Computed values

Crystal & Symmetry & System & Functional & Remark & Result & expt. \\
\hline
LaYSc2O6 & P-3m1 & - & DFT-r2SCAN & - & hole effective mass (harmonic mean over directions) 1.582 m_0 & - \\
InOF & Fddd, no. 70 & under +6.75% shear between [100] and [010] & DFT-PBEsol & - & mean nearest-neighbor separation 2.138 Å; minimum first-shell coordination distance d_min of F 2.121 Å; d_max from F to its first coordination shell 2.157 Å & - \\
pyrite-type CdSe2 & - & - & DFT-PBEsol & - & bulk modulus B 58 GPa & - \\
ordered Hf0.5Zr0.5N & C2/m, no. 12 & - & DFT-PBEsol & - & V/N 12 Å³/atom & - \\
ZnCr2S4 & Fd-3m, no. 227 & using the CdCr2S4 cell parameters & DFT-r2SCAN & - & net spin moment 0.9 μB per atom & unstrained ZnCr2S4 (Fd-3m): saturation moment per atom 0.8571 μB (single crystal, in a saturating field, 1.5 K, pulsed-field magnetisation) \\
ordered In0.5Ga0.375Al0.125N & Pm, no. 6 & under +4.5% shear between [001] and [010] & DFT-PBE & - & hole effective mass (harmonic mean over directions) 0.188 m_0; strain energy 5.293 meV/atom; shear component of the stress tensor 2.747 GPa & - \\
PbSi5 & P3m1 & - & PET-OMat-S (machine-learned potential) & - & V/N 23 Å³/atom & - \\
Zn6S5Se & P3m1 & +1.5% biaxial strain in the (0001) plane & Stillinger-Weber (force field) & - & strain energy 3.277 meV/atom; avg. in-plane stress (+ = tension) 1.759 GPa & - \\
ordered In0.75Ga0.125Al0.125P & Pm, no. 6 & - & PBE0@PBE & - & theoretical smallest direct gap 2.206 eV & - \\
BiPTa2O4Se4 & Cm & - & DFT-PBEsol & - & cell length a 11.45 Å; lattice constant b 6.841 Å; cell parameter along the c axis 7.175 Å; theoretical density 6.674 g/cm^3; mean nearest-neighbor separation 2.117 Å; lattice angle β of the conventional cell 119.6 ° & - \\
SnSi2Ge3 & P3m1, no. 156 & under 1 GPa & DFT-PBEsol & - & change in cell volume -1.407 % & - \\
SnBiSbTe4 & - & nanosheet, uniaxial strain of +3% in the sheet plane, transverse to the shortest primitive vector, no Poisson relaxation & PET-OMat-S (machine-learned potential) & - & strain energy 4.068 meV/atom; σ_2D (uniaxial, tensile positive) 1.759 N/m & - \\
Cs2Li3CrO4 & Ibam, no. 72 & - & DFT-r2SCAN & - & net spin moment 0.3 μB per atom & - \\
NaLi2CuTiSe4 & P-42m, no. 111 & - & DFT (LDA) & - & CBM effective mass 1.16 m_0 & - \\
LiIrAu & Imma, no. 74 & - & DFT-PBEsol & doubtful & lattice constant b 5.435 Å & - \\
Ag & Im-3m & - & revPBE & - & density of states within about 0.2 eV of the Fermi energy 0.283 states/eV per atom; average Fermi velocity 14.12 10⁵ m/s; c11 71.87 GPa; c12 75.95 GPa & - \\